Simulation summary

Mn1 N1 (space group P6₃mc, No. 186) by SevenNet-0 (machine-learned potential) => volume 10 Å³/atom
Cs1 F6 Fe1 Ni1 (space group Imma, No. 74) by r²SCAN => net magnetic moment 0.0 μB/atom
SbNbCSn (space group P3m1), at 0.5 GPa by optB86b-vdW => calculated band gap 0.0 eV
N5 Sc4 Y1 (space group C2/m, No. 12), (001) in-plane biaxial strain of -1% by r²SCAN => volume 12 Å³/atom
Ta3VO10 (space group Pm), -1% biaxial strain in the (001) plane by SevenNet-0 (machine-learned potential) => volume 14 Å³/atom
Ag1 In2 (space group I4/mmm, No. 139), at a pressure of 1.5 GPa by GGA-PBE => volume 22 Å³/atom; vs lab value: Ag1 In2 (I4/mcm) at ambient pressure: volume = 22.17 Å³/atom (diffraction)
Al2 Ga1 Sb3 (space group Imm2, No. 44), +0.75% axial strain in the [010] direction by HSE06@PBE => calculated band gap 1.3 eV
Al1 Tb3 (space group Pm-3m, No. 221), +2% axial strain in the [111] direction by rSCAN => density of states within about 0.2 eV of the Fermi level 0.803 states/eV per atom, mean Fermi velocity 2.184 10⁵ m/s, spin polarisation near the Fermi level 5.95 %, largest spin moment on one atom 6.091 μB
Bi1 Ga2 P1 (space group R3m, No. 160), under uniaxial strain of -3% in the [0001] direction, other dimensions fixed by SevenNet-l3i5 (machine-learned potential) => energy relative to the unstrained cell 6.803 meV/atom, uniaxial stress, positive in tension -2.864 GPa
Au4In7Sb (space group Amm2), +1.5% uniaxial strain along [010] by GGA-PBEsol => lattice constant a 4.629 Å, lattice constant b 9.465 Å, lattice constant c 13.02 Å, density 9.979 g/cm³, mean distance to the nearest neighbour 2.831 Å, shortest distance from Sb to its first shell of neighbours 2.849 Å
Hf1 Si2 Ti1 (space group P2₁/m, No. 11), -2.4% axial strain in the [100] direction by GGA-PBE => longest distance from Ti to its first shell of neighbours 2.814 Å, mean transverse strain 0.582 %
Lu2 N2 S2 Zr1 (space group P-6m2, No. 187) by GGA-PBE => volume 18 Å³/atom